Benchmark for MgDy4Ni (F-43m)

Lattice constant a
- expt.: 13.551 Å (X-ray diffraction)
- calculated, DFT-PBE: 13.58 Å